DFT results

4H-ZnS [P6_3mc] by PBEsol+D3 => calculated largest spacing between adjacent energy levels near the Fermi level 1.909 eV, calculated energy gap between occupied and unoccupied states 1.909 eV [experiment: band gap 3.85 eV (4H)]
monoclinic AlGa4In3N8 [Pm] by HSE06 => calculated largest spacing between adjacent energy levels near the Fermi level 1.906 eV, calculated energy gap between occupied and unoccupied states 1.906 eV
portlandite (CaH2O2), phosphorus substituting for oxygen (P_O), site fraction 1/12 by PBE+D2 => calculated largest spacing between adjacent energy levels near the Fermi level 2.618 eV, calculated energy gap between occupied and unoccupied states 0.000 eV
c-BAs, selenium substituting for arsenic (Se_As), site fraction 1/16 by GFN1-xTB (tight binding) => calculated largest spacing between adjacent energy levels near the Fermi level 1.375 eV, calculated energy gap between occupied and unoccupied states 0.000 eV [experiment: undoped BAs (zincblende, F-43m): band gap 1.82 eV]
AlTaO4 [Cmmm] by r²SCAN => calculated largest spacing between adjacent energy levels near the Fermi level 2.343 eV, calculated energy gap between occupied and unoccupied states 2.343 eV
3C-AlN, selenium substituting for nitrogen (Se_N), site fraction 1/16 by HSEsol (remark: doubtful) => calculated largest spacing between adjacent energy levels near the Fermi level 2.700 eV, total spin moment per cell 0.250 μB, maximum local spin moment 0.004 μB [experiment: undoped AlN (zinc blende, F-43m): band gap 5.34 eV (indirect)]
tetragonal KRbBrI [P4/mmm] by PBEsol => calculated largest spacing between adjacent energy levels near the Fermi level 3.866 eV, calculated energy gap between occupied and unoccupied states 3.866 eV
6H-SiC [P63mc], neutral Si interstitial, 48-atom cell by GFN1-xTB (tight binding) => calculated largest spacing between adjacent energy levels near the Fermi level 0.764 eV, calculated energy gap between occupied and unoccupied states 0.000 eV [experiment: undoped SiC (6H, P63mc): band gap 2.9 eV (300 K, indirect)]
orthorhombic FeCsS2 [Imm2], phosphorus substituting for sulfur (P_S) (6-fold site), site fraction 1/16 by r²SCAN => calculated largest spacing between adjacent energy levels near the Fermi level 0.668 eV, calculated energy gap between occupied and unoccupied states 0.090 eV
monoclinic SnGeSiN4 [Cm] by r2SCAN+D3(BJ) => calculated largest spacing between adjacent energy levels near the Fermi level 1.579 eV, calculated energy gap between occupied and unoccupied states 1.579 eV
Ga2SeS, neutral gallium vacancy (V_Ga) (next to 1 Ga, 2 S and 1 Se) in a sheet, supercell of 36 atoms by PBE+D3 => calculated largest spacing between adjacent energy levels near the Fermi level 1.872 eV, calculated energy gap between occupied and unoccupied states 0.103 eV
Mg2ZnO3 [P-3m1] by rSCAN => calculated largest spacing between adjacent energy levels near the Fermi level 3.845 eV, calculated energy gap between occupied and unoccupied states 3.845 eV
trigonal TiSiC2 [P3m1] by HSE03 => calculated largest spacing between adjacent energy levels near the Fermi level 1.301 eV, calculated energy gap between occupied and unoccupied states 1.301 eV
PbCl2 [Fm-3m], neutral Cu interstitial, 24-atom cell by PBE (remark: doubtful) => calculated largest spacing between adjacent energy levels near the Fermi level 0.739 eV [experiment: undoped PbCl2 (orthorhombic, Pnma): band gap 4.86 eV (5 K, from n=1 and n=2 excitons, assumed hydrogenic, exciton series)]
rhombohedral KRbH2 [R-3m] by HSE06 => calculated largest spacing between adjacent energy levels near the Fermi level 4.206 eV, calculated energy gap between occupied and unoccupied states 4.206 eV
monoclinic GeSi3O8 [C2/m], neutral oxygen vacancy (V_O) (site 1 of 3), supercell of 36 atoms by PBE+D3 => calculated largest spacing between adjacent energy levels near the Fermi level 3.934 eV, calculated energy gap between occupied and unoccupied states 3.934 eV
trigonal Mg2SrCS [P3m1] by PBE+D3(BJ) => calculated largest spacing between adjacent energy levels near the Fermi level 1.093 eV, calculated energy gap between occupied and unoccupied states 1.093 eV
MgZn3O4 [P3m1], Cu substituting for Mg, 1 in 4 by HSE06 (remark: doubtful) => calculated largest spacing between adjacent energy levels near the Fermi level 2.773 eV [experiment: Mg0.25Zn0.75O (alloy, wurtzite, P63mc): band gap 3.8 eV (film, 300 K, optical absorption)]
trigonal GaLiS2 [P-3m1] by rSCAN => calculated largest spacing between adjacent energy levels near the Fermi level 1.883 eV, calculated energy gap between occupied and unoccupied states 1.883 eV [experiment: GaLiS2 (Pna21): band gap 4.15 eV]
monoclinic SnSe2O6 [P2_1/c], nitrogen substituting for oxygen (N_O) (site 2 of 3), x_N = 4.17% by PBEsol => calculated largest spacing between adjacent energy levels near the Fermi level 1.926 eV, calculated energy gap between occupied and unoccupied states 0.880 eV
tetragonal TcAgO4 [I4_1/a], neutral silver antisite on the technetium site (Ag_Tc), supercell of 24 atoms by PBEsol => calculated largest spacing between adjacent energy levels near the Fermi level 0.405 eV, calculated energy gap between occupied and unoccupied states 0.000 eV
trigonal ZnSiN2 [P3m1], indium substituting for zinc (In_Zn), site fraction 1/9 by PBEsol => calculated largest spacing between adjacent energy levels near the Fermi level 0.511 eV, calculated energy gap between occupied and unoccupied states 0.000 eV
trigonal ZnCd4MgS6 [P3m1], mercury substituting for cadmium (Hg_Cd) (site 3 of 4), site fraction 1/16 by HSE06@PBE => calculated largest spacing between adjacent energy levels near the Fermi level 2.340 eV, calculated energy gap between occupied and unoccupied states 2.340 eV
monoclinic Zn2Hg2CdTe5 [Cm], neutral tellurium vacancy (V_Te) (next to 2 Hg and 2 Zn), supercell of 30 atoms by PBE+D4 => calculated largest spacing between adjacent energy levels near the Fermi level 0.855 eV, calculated energy gap between occupied and unoccupied states 0.855 eV